Calculated properties

formula & space group & system & theory & result & experiment \\
\hline
O$_{3}$SnSr & #74 & - & DFT (PBEsol) & cell volume per atom 13.3 Å³ per atom & O3SnSr (Pnma): volume = 13.07 Å³/atom (diffraction) \\
FeNa$_{2}$O$_{4}$ & #63 & biaxial ε$_{∥}$ = -1.6%, (001) plane & PET-OMat-S (machine-learned potential) & cell volume per atom 13.9 Å³ per atom & - \\
Cu$_{6}$S$_{4}$SeTe & #156 & - & PET-MAD-S 1.6 (machine-learned potential) & cell volume per atom 18.8 Å³ per atom & - \\
Pt10PbSnSi2 & Pmmm & - & DFT (PBEsol) & average DOS within approximately ±0.4 eV of the Fermi level 0.218 states/eV per atom & - \\